DFT results

## Li$_3$Y$_2$ScS$_3$Te$_3$ in P31m
r²SCAN results
volume: 25.7 Å³ per atom

## NiPt$_2$ in I4/mmm
HSEsol results
volume: 13.7 Å³ per atom

## Co$_2$Al$_2$Ge in P$\bar{3}$m1
HSE results
volume: 13.0 Å³ per atom

## Ni2AuPb in P4/mmm
HSE12s results
volume: 15.1 Å³ per atom

## Mo$_2$P$_3$ in P$\bar{6}$m2, +1.5% biaxial strain in the (0001) plane
LDA results
volume: 15.3 Å³ per atom

## niobium arsenide in R3m
HSE results
volume: 17.5 Å³ per atom
expt.: NbAs (I41md): volume = 17.39 Å³/atom (diffraction)

## ZrW$_2$S$_6$ in C2/m
rVV10 results
volume: 20.4 Å³ per atom

## ordered Zr$_{0.5}$Ti$_{0.5}$N in P$\bar{6}$
GGA-PBEsol results
volume: 11.5 Å³ per atom

## InGa3As2Sb2 in Amm2
r²SCAN results
volume: 27.2 Å³ per atom

## Fe$_3$Ir in Pm$\bar{3}$n
GGA-PBEsol results
volume: 12.2 Å³ per atom

## chalcopyrite silver gallium selenide, at 3 GPa
LAK results
volume: 25.1 Å³ per atom
expt.: AgGaSe2 (I-42d) at ambient pressure: volume = 24.26 Å³/atom (diffraction)

## ordered ZnGa$_{0.5}$Al$_{0.5}$ in C2/m, at 16 GPa
r²SCAN results
volume: 13.5 Å³ per atom

## zinc telluride in F$\bar{4}$3m, -1.6% uniaxial strain along [111]
PBEsol+D3(BJ) results
volume: 26.6 Å³ per atom
expt.: unstrained ZnTe (F-43m): volume = 28.22 Å³/atom (diffraction)

## Sr$_2$Sb$_2$O$_2$S$_3$ in C2/m, -1.2% biaxial strain in the (001) plane
r²SCAN results
volume: 21.6 Å³ per atom

## Mg$_4$PdAl in I422
LDA results
volume: 18.7 Å³ per atom

## Ta$_2$NbW$_3$C$_4$ in Pm
GGA-PBEsol results
volume: 12.0 Å³ per atom